DFT results

## MnB4 (P21/c)
DFT (LDA) results
lattice constant a: 5.344 Å
lattice constant b: 5.292 Å
lattice constant c: 5.380 Å
cell angle β: 114.64 degrees
measured: a = 5.476, b = 5.367, c = 5.502 Å (monoclinic, Peierls-distorted, single crystal, 300 K, P21/c setting, single-crystal X-ray diffraction, on the paper's own axes)

## cubic Ba4Au3Ge20 (Pm-3n)
DFT (r2SCAN) results
lattice constant a: 10.843 Å
measured: a = 10.799 Å (diffraction)

## In(OH)3 (R-3)
PBE0 results
lattice constant a: 11.332 Å
lattice constant c: 6.870 Å

## L12 TmPt3
r2SCAN+rVV10 results
lattice constant a: 4.037 Å
measured: a = 4.042 Å (ordered Cu3Au type)

## KLuW2O8 (C2/c)
r2SCAN+D4 results
lattice constant a: 10.589 Å
lattice constant b: 10.215 Å
lattice constant c: 7.468 Å
cell angle β: 130.78 degrees
measured: a = 10.576, b = 10.214, c = 7.487 Å (single crystal, single-crystal X-ray diffraction, on the paper's own axes)

## orthorhombic Na2W2O7 (Cmce)
r2SCANh results
lattice constant a: 7.197 Å
lattice constant b: 11.855 Å
lattice constant c: 14.715 Å
measured: a = 7.216, b = 11.899, c = 14.716 Å (diffraction, on the paper's own axes)

## orthorhombic Ba2HgS5 (Pnma)
PBE0 results
lattice constant a: 12.196 Å
lattice constant b: 8.755 Å
lattice constant c: 8.451 Å
measured: a = 12.19, b = 8.677, c = 8.371 Å (293 K, diffraction, on the paper's own axes)

## A15 Nb3Sn (Pm-3n)
optB88-vdW results
lattice constant a: 5.312 Å
measured: a = 5.29 Å (X-ray diffraction)

## orthorhombic NiNb2O6 (Pbcn)
PBE+D3 results
remark: D3 may have made this false
lattice constant a: 14.013 Å
lattice constant b: 5.698 Å
lattice constant c: 5.023 Å
measured: a = 14.023, b = 5.677, c = 5.018 Å (columbite, orthorhombic, 300 K, Pbcn setting, powder XRD, on the paper's own axes)

## cubic Ru2TiGe (Fm-3m)
r2SCAN+D4 results
lattice constant a: 6.027 Å
measured: a = 6.034 Å (polycrystal, 300 K, powder X-ray diffraction)

## Ru2TiSi (Fm-3m)
revPBE+D3 results
lattice constant a: 5.902 Å
measured: a = 5.96 Å (L2_1, powder, XRD Rietveld refinement)

## orthorhombic RbCuZrS3 (Cmcm)
MS2 results
lattice constant a: 3.749 Å
lattice constant b: 14.756 Å
lattice constant c: 9.759 Å
measured: a = 3.76 Å (single crystal, 293 K, single-crystal X-ray diffraction, on the paper's own axes)

## 3R-ZrCl2
B3LYP results
remark: it relaxed far from the starting structure
lattice constant a: 3.449 Å
lattice constant c: 29.159 Å
measured: a = 3.382, c = 19.378 Å (3-layer polytype, single crystal, single-crystal X-ray diffraction)

## alpha-SrTa2O6
vdW-DF-cx results
lattice constant a: 11.033 Å
lattice constant b: 7.635 Å
lattice constant c: 5.605 Å
measured: a = 11.013, b = 7.632, c = 5.621 Å (diffraction, on the paper's own axes)

## cotunnite-type SrH2 (Pnma)
AM05 results
lattice constant a: 6.293 Å
lattice constant b: 3.834 Å
lattice constant c: 7.229 Å
measured: a = 6.382, b = 3.874, c = 7.322 Å (powder X-ray diffraction, on the paper's own axes)

## monoclinic Pb2VO2(SeO3)2Cl (P21)
RPBE results
remark: it relaxed far from the starting structure
lattice constant a: 9.169 Å
lattice constant b: 5.484 Å
lattice constant c: 12.167 Å
cell angle β: 115.29 degrees
measured: a = 8.333, b = 5.317, c = 10.71 Å (single crystal, 293 K, single-crystal X-ray diffraction, on the paper's own axes)

## monoclinic Pr2Te4O11 (C2/c)
r2SCAN+D4 results
lattice constant a: 12.710 Å
lattice constant b: 5.254 Å
lattice constant c: 16.355 Å
cell angle β: 105.89 degrees

## CeNi2Al3 (P6/mmm)
r2SCANh results
lattice constant a: 5.316 Å
lattice constant c: 4.011 Å
measured: a = 5.329, c = 4.052 Å (polycrystal, powder X-ray diffraction)

## monoclinic Ba2V4Te3O18 (C2/c)
vdW-DF-cx results
lattice constant a: 19.846 Å
lattice constant b: 5.535 Å
lattice constant c: 14.716 Å
cell angle β: 98.86 degrees

## cubic Bi4Ge3O12 (I-43d)
rVV10 results
lattice constant a: 10.633 Å
measured: a = 10.527 Å (eulytite type)

## sapphire (Al2O3)
BEEF-vdW results
lattice constant a: 4.813 Å
lattice constant c: 13.124 Å
measured: a = 4.758 Å (sapphire)

## monoclinic Ba2CuTeO6 (C2/m)
PBE+D3 results
lattice constant a: 10.396 Å
lattice constant b: 5.710 Å
lattice constant c: 10.189 Å
cell angle β: 106.95 degrees

## chalcanthite (CuSO4·5H2O)
vdW-DF2 results
lattice constant a: 6.110 Å
lattice constant b: 6.155 Å
lattice constant c: 10.965 Å
cell angle α: 77.91 degrees
cell angle β: 82.34 degrees
cell angle γ: 73.08 degrees
measured: a = 5.968, b = 6.096, c = 10.637 Å (single crystal, 100 K, single-crystal X-ray diffraction, on the paper's own axes)

## spinel CuRh2S4
r2SCAN+D3 results
lattice constant a: 9.753 Å
measured: a = 9.791 Å (diffraction)